Computed values

crystal	space group	experimental value	functional	theoretical band gap [eV]
MgZn4S5	I-4	-	HSE06 hybrid DFT	3.59
AlSbO3	R3m	-	r2SCAN meta-GGA	3.59
SbPO4	P21/m	-	G0W0 with spin-orbit coupling	6.26
K2PdC2	P-3m1	optical gap 2.55 eV (at the absorption edge's inflection point, at an unstated temperature, by diffuse reflectance, on a powder)	r²SCAN+rVV10	1.55
CuAu-ordered InGaP2	P-4m2	InGaP2 (phase not stated): band gap 1.86 eV (lattice-matched to GaAs; varies with ordering)	DD-r²SCANH with spin-orbit coupling	1.89
PbBiVO5	C2/m	-	HSE06 hybrid DFT	3.69
Ca2ZnN2	I4/mmm	band gap 1.6 eV (crystalline Ca2ZnN2, powder)	HSEsol	1.60
CdZnTe2	P-4m2	-	HSE06 hybrid DFT	1.82
Ga2GeSe	I-42d	-	r2SCAN meta-GGA	0.84
Mg2CdTeSe2	Cmc2_1	-	DD-r²SCANH with spin-orbit coupling	3.39
CdZn2Se3	Cc	-	DD-RSH-CAM with spin-orbit coupling	2.51
hexagonal GeSb4Te7	P-3m1	GeSb4Te7 (amorphous): optical gap 0.5 eV (film, optical transmission)	HSE06 hybrid DFT	0.34
KSbP2S6	P2_1	band gap 2.9 eV (powder, 295 K, UV-vis diffuse reflectance)	r²SCAN+rVV10	2.48
ZrTe3	P2_1/m	band gap 0 eV (monoclinic, a metal, no gap)	optB86b-vdW	0.00
Na5SbO5	C2/m	-	HSE06 hybrid DFT	3.51
Ba7Sr8CuO16	C2/m	-	r²SCAN0	4.67